Computed values

According to DFT-r2SCAN, NiFe (space group Fd-3m) has a magnetization M of 1.80 Bohr magnetons per atom. Experiment gives Fe0.5Ni0.5 (alloy, Fm-3m) a saturation moment per atom of 1.56 μB (single crystal, 300 K, disordered, volume magnetization).
At the DFT (LDA) level, V2HgS4 (space group Fd-3m, cubic) shows a magnetization M of 0.55 Bohr magnetons per atom.
At the DFT-PBE level, MnFeAl2 (space group P4/mmm) (-0.5% uniaxial strain along [100]) shows a magnetization M of 0.62 Bohr magnetons per atom. In the lab, unstrained MnFeAl2 (alloy, Pm-3m) shows a saturation moment per atom of 0.44 μB (2 K, SQUID).
According to DFT-r2SCAN, NiFe2 (space group Cmme, orthorhombic) has a magnetization M of 2.01 Bohr magnetons per atom.
At the DFT-r2SCAN level, CrCsSe2O6 (space group P6_3mc, hexagonal) shows a magnetization M of 0.30 Bohr magnetons per atom.
At the DFT-r2SCAN level, Bi2RuFeO6 (space group R3) (remark: not the ground state) shows a magnetization M of 0.40 Bohr magnetons per atom.
According to PBEsol+D3(BJ)+U, Ga3GdO6 (space group R3, rhombohedral) has a magnetization M of 0.70 Bohr magnetons per atom.
At the DFT-PBE level, inverse Heusler NiMn2Si (remark: not the ground state) shows a magnetization M of 0.95 Bohr magnetons per atom.
According to DFT-PBEsol, VNbTi2O8 (space group Pmmm, orthorhombic) (+2% biaxial strain in the (100) plane, other dimensions held) has a magnetization M of 0.13 Bohr magnetons per atom.
At the DFT-PBE level, Sr2HfRuO6 (space group I4/m) (+2.4% uniaxial strain along [110], other dimensions held) shows a magnetization M of 0.20 Bohr magnetons per atom.
According to PBE+rVV10L, Fe2TiZrH2 (space group Amm2, orthorhombic) has a magnetization M of 0.10 Bohr magnetons per atom.
At the DFT-PBEsol level, Cr3ZrN4 (space group Cmmm, orthorhombic) shows a magnetization M of 0.99 Bohr magnetons per atom.
At the DFT-PBEsol level, FeCoSn2 (space group P6/mmm) (+3.6% biaxial strain in the (0001) plane) shows a magnetization M of 0.48 Bohr magnetons per atom.
According to DFT-PBEsol, NiPtFe2 (space group P2/m, monoclinic) (+1.5% uniaxial strain along [010]) has a magnetization M of 1.61 Bohr magnetons per atom.
According to DFT (LDA), Fe3MnGe8 (space group C222, orthorhombic) has a magnetization M of 0.33 Bohr magnetons per atom.
At the PBE+U level, Gd2Ag2Pb (space group P4/mbm) shows a magnetization M of 2.95 Bohr magnetons per atom.
At the DFT-PBE level, Cu2Ag3Co (space group P4mm, tetragonal) (at 1.5 GPa) shows a magnetization M of 0.26 Bohr magnetons per atom.
According to DFT-r2SCAN, YTaFe4 (space group P-6m2) (spins ferromagnetic) has a magnetization M of 1.25 Bohr magnetons per atom.
At the DFT-r2SCAN level, Mn2Rh2SbPb3 (space group Pm, monoclinic) shows a magnetization M of 0.00 Bohr magnetons per atom.
According to DFT-PBE, NiRh2Li2Si2 (space group Pbam, orthorhombic) has a magnetization M of 0.00 Bohr magnetons per atom.
According to DFT (LDA), TiTaCo6 (space group P4/mmm) (+4.5% biaxial strain in the (100) plane) has a magnetization M of 0.46 Bohr magnetons per atom.
According to RPBE, MnGeO3 (space group R3c, rhombohedral) (-3.6% biaxial strain in the (0001) plane, other dimensions held) has a magnetization M of 0.00 Bohr magnetons per atom.
According to SCAN, brucite-type H2NiO2 (started as P-3m1) has a magnetization M of 0.40 Bohr magnetons per atom.
According to DFT-PBE, Ga5Cr2Nb4 (space group Ibam, orthorhombic) has a magnetization M of 0.00 Bohr magnetons per atom.
At the DFT-PBE level, Cu7MnSb4 (space group Amm2, orthorhombic) shows a magnetization M of 0.27 Bohr magnetons per atom.
At the DFT (LDA) level, CoAgCu (space group Imm2) (at 3 GPa) shows a magnetization M of 0.50 Bohr magnetons per atom.
According to DFT-PBEsol, IrAl2 (space group I4/mcm, tetragonal) (on the lattice of Al2Cu) has a magnetization M of 0.00 Bohr magnetons per atom.
At the DFT-r2SCAN level, K2V2O3F2 (space group C2/m) shows a magnetization M of 0.00 Bohr magnetons per atom.
According to DFT-PBE, RePb2InO6 (space group Fm-3m, cubic) has a magnetization M of 0.20 Bohr magnetons per atom.
According to DFT (LDA), KTlCr2F6 (space group Fm-3m) (+3% biaxial strain in the (001) plane, other dimensions held) has a magnetization M of 0.80 Bohr magnetons per atom.
At the DFT-r2SCAN level, MnNa5SbO6 (space group P-31c, trigonal) shows a magnetization M of 0.38 Bohr magnetons per atom.
According to SCAN, Pd5CoFe2 (space group P4/mmm, tetragonal) has a magnetization M of 1.29 Bohr magnetons per atom.